[SevenNet-0 (machine-learned potential)] ordered GaP₀.₅As₀.₅ (P3m1, no. 156): average volume per atom = 22.2 Å³ per atom
[r²SCAN+rVV10] beta-tin selenide: enthalpy of formation = -0.47 eV atom⁻¹; vs measured: formation enthalpy -94.5 kJ/mol (β, 298 K)
[PBE] hafnium zirconium nitride HfZr₅N₆ (C2/m, no. 12), under uniaxial strain of +0.5% in the [001] direction: average volume per atom = 12.0 Å³ per atom
[PBE] akimotoite (MgSiO3) (R-3): frequency of the lowest Γ-point optical mode (negative values denote imaginary frequencies) = 271.0 cm⁻¹, average ε_∞ = 3.152, zero-frequency electronic refractive index (directional average) = 1.776; vs measured: MgSiO3 (Pbca): electronic permittivity 2.76 (along a, 60 K, polarised infrared reflectance); MgSiO3 (clinoenstatite): refractive index 1.66 (at 589 nm, single listed index)